Simulation summary

| Crystal | Space group | System | Functional | Remark | Volume [Å³/atom] | measured |
|---|---|---|---|---|---|---|
| MoSnS₂Se₂ | No. 6 | under 2 GPa | r2SCAN+rVV10 | - | 21.6 | - |
| Au₈Ni | No. 139 | - | DFT (r2SCAN) | - | 16.8 | - |
| ZrHfBa₂Sb₄ | No. 10 | - | DFT (r2SCAN) | - | 32.5 | - |
| InTi₂Hf₂ | No. 47 | +2% equibiaxial strain in (001) | DFT (r2SCAN) | - | 20.6 | - |
| Nb₆PbS₁₆ | No. 38 | under 2 GPa | PET-OMat-S (machine-learned potential) | - | 22.5 | - |
| Al₃AgY₄ | No. 25 | - | DFT (r2SCAN) | - | 24.8 | - |
| GeSnSTe | I-4m2 | - | PET-OMat-S (machine-learned potential) | - | 26.6 | - |
| InCuAg | No. 187 | under 6 GPa | DFT-PBEsol | - | 15.8 | - |
| trigonal Se | P3121 | - | DFT (LDA) | doubtful: it relaxed to a cell whose proportions differ from the given one's by over 8% | 22.8 | volume 27.10 Å³/atom (diffraction) |
| In2Ga3Al2N7 | R3m | - | DFT (r2SCAN) | - | 12.3 | - |
| K2MgCl2I2 | I4/mmm | at 1 GPa | hybrid DFT (HSE06) | - | 31.0 | - |
| Li₄Ge₂S₅O | No. 8 | - | SevenNet-0 (machine-learned potential) | - | 18.7 | - |
| UGeS | No. 129 | - | hybrid DFT (HSE06) | - | 20.6 | volume 20.11 Å³/atom (diffraction) |
| antifluorite K2ReCl6 | Fm-3m | -1.5% uniaxial strain along [001] | hybrid DFT (HSE06) | not the ground state | 27.6 | unstrained K2ReCl6 (Fm-3m): volume 26.64 Å³/atom (diffraction) |
| Ag₂MgSiTe₄ | No. 121 | - | hybrid DFT (HSE06) | - | 31.3 | - |
| AgAlO2 | Pna21 | +0.5% uniaxial strain along [010] | PET-MAD-S 1.6+D3(BJ) (machine-learned potential) | - | 12.6 | unstrained AgAlO2 (Pna21): volume 12.73 Å³/atom (diffraction) |
| Al₄Ir₂Fe | No. 139 | - | DFT (r2SCAN) | - | 14.3 | - |
| NiAs-type platinum monobismuthide | - | - | TM | - | 22.6 | volume 22.13 Å³/atom (diffraction) |
| TiFe4Ir | F-43m | +2.4% uniaxial strain along [001] | DFT (r2SCAN) | doubtful | 13.0 | - |
| C₂₄H₂₈N₂O₄ | No. 15 | under 1 GPa | rVV10 | - | 8.4 | C24H28N2O4 (C2/c) at ambient pressure: volume 9.47 Å³/atom (173 K, diffraction) |
| PtAu2AgIn2 | R3m | at 6 GPa | DFT (r2SCAN) | - | 20.1 | - |
| Mo₇Nb | No. 123 | - | DFT-PBEsol | - | 15.5 | - |
| Ta₅Se₄ | No. 87 | - | hybrid DFT (HSE06) | - | 18.3 | - |
| Li₂Co₅Fe | No. 139 | - | PET-OMat-S (machine-learned potential) | - | 11.0 | - |
| nickel titanate | No. 155 | -1.5% equibiaxial strain in (0001) | DFT-PBEsol | not the ground state | 9.6 | unstrained NiTiO3 (R-3): volume 10.08 Å³/atom (diffraction) |
| Hg₃Mg₃Se₄Te₂ | No. 156 | under 3 GPa | PET-MAD-S 1.6 (machine-learned potential) | - | 28.4 | - |
| 1T-PtSe2 | P-3m1 | +1% uniaxial strain along [11-20] | rev-vdW-DF2 | - | 20.6 | unstrained PtSe2 (P-3m1): volume 20.18 Å³/atom (diffraction) |
| MgLi₃ | No. 139 | - | DFT-PBEsol | - | 19.9 | - |
| Ti₂MgO₄ | No. 227 | - | DFT-PBEsol | - | 10.7 | - |
| Pt₄NbSe₈Te₂ | No. 156 | under 2 GPa | rVV10 | - | 22.3 | - |
| Cu₂Ba₂AsSbF₂ | No. 99 | - | DFT (r2SCAN) | - | 21.9 | - |
| Hg₂Au₅Mg | No. 139 | - | PET-MAD-S 1.6 (machine-learned potential) | - | 18.6 | - |